Calculated properties

CHfNTi (No. 123), -1% (001) biaxial strain; DFT-PBE; electronic DOS in a window of about ±0.2 eV centered on the Fermi energy 0.275 states/eV per atom; ⟨v_F⟩ 7.019 10⁵ m/s; energy difference ΔE with respect to the unstrained lattice 4.557 meV/atom; mean in-plane normal stress in the tension-positive convention -6.884 GPa
PdNiB (Pmn21); WC; electronic DOS in a window of about ±0.2 eV centered on the Fermi energy 0.326 states/eV per atom
La4O4SSe (P2/m), +1.2% biaxial strain in the (001) plane; DFT (LDA); computed E_gap 2.46 eV
AsPRb2V (No. 71), external pressure of 4.5 GPa; DFT-PBE; computed E_gap 0.00 eV
InGaPSb (Pmm2), +2% biaxial strain in the (001) plane; DFT (LDA) (remark: without LO-TO splitting); highest-frequency Γ mode without LO–TO splitting 303 cm-1
AlCGaO (No. 160), external pressure of 10 GPa; DFT-PBEsol (remark: without LO-TO splitting); highest-frequency Γ mode without LO–TO splitting 739 cm-1
hexagonal diamond Si; SCC-DFTB (tight binding); shear modulus (VRH average) 61.85 GPa; aggregate Young's modulus Y (VRH) 153.3 GPa; energy difference ΔE relative to the diamond-type (A4) structure 9.93 meV/atom; Poisson's ratio ν_H in the Hill approximation 0.239; H_V (empirical estimate) 9.339 GPa [experimental value: Si (Fd-3m): shear modulus = 66.6 GPa (isotropic aggregate from single-crystal elastic constants), Poisson's ratio = 0.22 (298 K), Vickers hardness = 12 GPa; Si (phase not stated): Young's modulus = 164 GPa (polycrystal, indentation modulus, as-grown fluidized-bed granules, nanoindentation)]
O2PbSTi (No. 25); DFT-r2SCAN (remark: doubtful: it includes the strain energy of another functional's geometry); formation energy -1.98 eV atom⁻¹
CoFe2Ni (No. 25); EAM (force field) (remark: doubtful: it relaxed to a cell whose proportions differ from the given one's by over 8%); bulk modulus K 158 GPa
Cd4SnS3Te2 (I4mm); DFT (LDA); a-axis lattice constant 4.010 Å; lattice parameter c 28.65 Å; D_calc 6.630 g cm⁻³; average nearest-neighbour interatomic distance 2.679 Å
HfNi2Si3Ti2 (No. 6); vdW-DF; formation energy -0.34 eV atom⁻¹
ScPb3B3 (R3m); PET-OMat-S (machine-learned potential); shear modulus (VRH average) 9.03 GPa; aggregate Young's modulus Y (VRH) 25.45 GPa; elastic stiffness constant C11 68.09 GPa; elastic stiffness constant C12 53.01 GPa; elastic stiffness constant C13 19.20 GPa; elastic stiffness constant C33 97.23 GPa
CoSb2Sn (No. 160); PET-OMat-S (machine-learned potential); wavenumber of the lowest-lying optical phonon at the Brillouin zone centre (negative if imaginary) 29.85 cm-1
O8PbSi2Zr (No. 44), external pressure of 5 GPa; DFT-PBEsol; computed E_gap 1.45 eV
CdGeO4Zn2 (No. 6); optB88-vdW (remark: doubtful); orientationally averaged effective hole mass (harmonic average) 1.783 m₀
CoNiPd2 (No. 8); DFT-PBEsol; magnetic moment per atom 0.83 μB/atom
Ta2CO (P-6m2); SevenNet-0 (machine-learned potential); V/N 11.3 A^3/atom
Al8Fe4Y (No. 139); DFT-r2SCAN; electronic DOS in a window of about ±0.4 eV centered on the Fermi energy 0.473 states/eV per atom; DOS spin polarization near E_F -38.66 %; largest on-site spin moment 1.905 μ_B
ordered SnS0.75Se1.25 (No. 8), +2% biaxial strain parallel to (100), zero out-of-plane strain; DFT (LDA); energy difference ΔE with respect to the unstrained lattice 8.707 meV/atom; mean in-plane normal stress in the tension-positive convention 2.828 GPa
As4MgSi2Zn (No. 82), -1.2% uniaxial strain parallel to [110]; DFT-r2SCAN; orientationally averaged effective hole mass (harmonic average) 0.236 m₀; energy difference ΔE with respect to the unstrained lattice 1.014 meV/atom; σ (uniaxial, tension positive) -1.191 GPa
Li2NiO4Si (No. 42); MS2; largest on-site spin moment 1.656 μ_B
GaAlN2 (P3m1), +2% biaxial strain in the (0001) plane, other dimensions held; PET-MAD-S 1.6 (machine-learned potential); energy difference ΔE with respect to the unstrained lattice 12.64 meV/atom; mean in-plane normal stress in the tension-positive convention 8.927 GPa
AsCo2SbZr2 (No. 160); DFT-PBEsol; V/N 17.1 A^3/atom
4H-Ag; DFT (LDA); electronic DOS in a window of about ±0.2 eV centered on the Fermi energy 0.274 states/eV per atom